Simulation summary

According to LAK, Sc2Fe2CSn2 [C2/m] (spins ferromagnetic) has a magnetization M of 0.80 Bohr magnetons per atom.
According to DFT-PBEsol, Fe2ZnSi [P4/mmm] (+4.5% uniaxial strain along [001], other dimensions held) has a magnetization M of 0.36 Bohr magnetons per atom.
According to DFT-r2SCAN, ZrNb3CrN5 [R3m] has a magnetization M of 0.25 Bohr magnetons per atom.
At the DFT-HSE06 level, UGe2 [Cmmm] (+3% biaxial strain in the (100) plane) shows a magnetization M of 0.63 Bohr magnetons per atom. Experimentally, unstrained UGe2 (orthorhombic, ferromagnetic, Cmmm) has a saturation moment per atom of 0.4667 μB.
According to DFT-PBEsol, Cr3GaHfSe8 [R3m] (spins parallel) has a magnetization M of 0.69 Bohr magnetons per atom.
According to DFT-PBEsol, La2YMn4Sn4 [Immm] (at 6 GPa) (remark: not the ground state) has a magnetization M of 1.05 Bohr magnetons per atom.
According to DFT-r2SCAN, BaCoBi2 [Cmcm] (spins alternating (100) planes) has a magnetization M of 0.00 Bohr magnetons per atom.
At the DFT-r2SCAN level, Nb<sub>2</sub>CoMo<sub>6</sub> [C2/m, monoclinic] shows a magnetization M of 0.27 Bohr magnetons per atom.
According to vdW-DF-C09, V<sub>2</sub>IrNi<sub>2</sub>Si<sub>4</sub> [P3m1, trigonal] (+1% uniaxial deformation along [0001]) has a magnetization M of 0.16 Bohr magnetons per atom.
According to DFT-PBEsol, Y<sub>2</sub>MnCu<sub>4</sub>As<sub>3</sub> [P-4m2, tetragonal] has a magnetization M of 0.37 Bohr magnetons per atom.
According to optPBE-vdW, Fe<sub>2</sub>AgMg<sub>3</sub> [P4/mmm, tetragonal] has a magnetization M of 0.74 Bohr magnetons per atom.
At the DFT (LDA) level, Cd<sub>3</sub>Y<sub>4</sub>Fe<sub>2</sub> [P2/m, monoclinic] shows a magnetization M of 0.28 Bohr magnetons per atom.
At the DFT-PBEsol level, FeCo3 [P-6m2] shows a magnetization M of 1.72 Bohr magnetons per atom.
At the DFT-HSE06 level, Fe13Ge3 [Pm-3m] (+3% uniaxial strain along [111], other dimensions held) shows a magnetization M of 2.37 Bohr magnetons per atom.
According to DFT-PBEsol, VFeRhPt [Pmmm] (at 6 GPa) (remark: doubtful) has a magnetization M of 0.41 Bohr magnetons per atom.
According to DFT-HSE06, TlNiAlF<sub>6</sub> [P312, trigonal] (+3.6% equibiaxial strain in (0001)) has a magnetization M of 0.22 Bohr magnetons per atom.
According to TASK, Sr<sub>3</sub>Cu<sub>2</sub>Fe<sub>2</sub>O<sub>5</sub>Se<sub>2</sub> [I4/mmm, tetragonal] has a magnetization M of 0.70 Bohr magnetons per atom.
According to DFT-r2SCAN, Ag<sub>2</sub>CoAu<sub>9</sub> [C2/m, monoclinic] has a magnetization M of 0.17 Bohr magnetons per atom.
According to PBEsol+U+SOC, MnGe<sub>4</sub>S<sub>5</sub> [I4, tetragonal] (with the lattice vectors of MnGe<sub>4</sub>Se<sub>5</sub>) has a magnetization M of 0.50 Bohr magnetons per atom.
According to DFT-PBEsol, PtMn [P4/mmm, tetragonal] (+3% equibiaxial strain in (100)) has a magnetization M of 0.00 Bohr magnetons per atom.
According to rVV10, C<sub>12</sub>H<sub>12</sub>Br<sub>2</sub>Cl<sub>2</sub>CuN<sub>2</sub> [P-1, triclinic] (-1.5% equibiaxial strain in (001)) has a magnetization M of 0.03 Bohr magnetons per atom.
At the mTASK level, MgMnTeO<sub>6</sub> [P312, trigonal] (under 2 GPa) (remark: not the ground state) shows a magnetization M of 0.33 Bohr magnetons per atom.
According to v2-sregTM, MnGa<sub>4</sub> [Im-3m, cubic] (+3% [110]/[001] shear strain) (remark: not the ground state) has a magnetization M of 0.16 Bohr magnetons per atom.
At the DFT-HSE06 level, Ru<sub>6</sub>Cu<sub>2</sub>IrCo<sub>6</sub> [Cm, monoclinic] (ε = +1.6% along [001], all other strain components zero) (remark: not the ground state) shows a magnetization M of 1.43 Bohr magnetons per atom.